Yb2Pd6In13 (C2/m): calculated and measured properties

Volume: calculated: r2SCAN 20.84 Å³/atom | expt.: 20.59 Å³/atom (diffraction)